First-principles data

Task: estimate the HSE06 result for CrRbSe<sub>2</sub> (No. 166).
Answer: calculated VBM–CBM gap 1.6 eV

Task: estimate the MS-PBEl result for the (100) surface of Fe3Ir (Pmmn) (8.0 Å film).
Answer: N(E) within ~0.2 eV of E<sub>F</sub> 1.250 states/eV per atom, spin polarization near the Fermi level -5.48 % and maximum site-projected spin moment 2.610 μ_B

Task: estimate the r2SCAN+SOC result for a (10-10)-oriented Al<sub>3</sub>PdTa<sub>2</sub> surface (No. 194) (8.9 Å thick film).
Answer: vacuum work function 4.2 eV

Q: What does PBEsol give for Al<sub>Ga</sub> (site 2 of 3) in Ga<sub>4</sub>PdPt<sub>3</sub>Y<sub>2</sub> (No. 21) (on 1 of 12 sublattice sites)?
A: The N(E) within ~0.4 eV of E<sub>F</sub> is 0.537 states/eV per atom.

Q: What does HISS give for a neutral Ge vacancy in CaCuPtGe2 (I-4m2) (25-atom cell)?
A: The N(E) within ~0.4 eV of E<sub>F</sub> is 0.316 states/eV per atom.

Q: What does r2SCAN+D3(BJ) give for Ta<sub>2</sub>S (No. 129)?
A: The N(E) within ~0.2 eV of E<sub>F</sub> is 0.524 states/eV per atom.

Q: What does BLYP give for MnCu<sub>4</sub>Se<sub>4</sub> (No. 121)?
A: The N(E) within ~0.2 eV of E<sub>F</sub> is 0.400 states/eV per atom, the spin polarization near the Fermi level is 79.01 % and the maximum site-projected spin moment is 3.535 μ_B.

Task: estimate the optB88-vdW result for bcc Ta.
Answer: N(E) within ~0.4 eV of E<sub>F</sub> 1.352 states/eV per atom

Task: estimate the PBEsol result for the (010) surface of MnCoAlB2 (Amm2) (7.2 Å film).
Answer: γ<sub>surf</sub> 3.3 J/m²

Task: estimate the r2SCAN+rVV10 result for a sheet of 1T'-WTe2 (P21/m) (3 layers).
Answer: vacuum work function 4.7 eV
In the lab, WTe2 (Pmn21) shows a work function of 4.9 eV ((001) face, laser ARPES).

Q: What does PBEsol give for Y<sub>4</sub>N<sub>3</sub> (No. 166)?
A: The ΔE<sub>f</sub> is -1.6 eV per atom.

Q: What does r2SCAN+SOC give for Sc<sub>Y</sub> (next to 2 P, 1 S and 3 Se) in Y<sub>8</sub>P<sub>3</sub>Se<sub>4</sub>S (No. 166) (on 1 of 16 sublattice sites) (remark: doubtful: it includes the strain energy of another functional's geometry)?
A: The substitution energy E<sub>sub</sub> is 0.5 eV.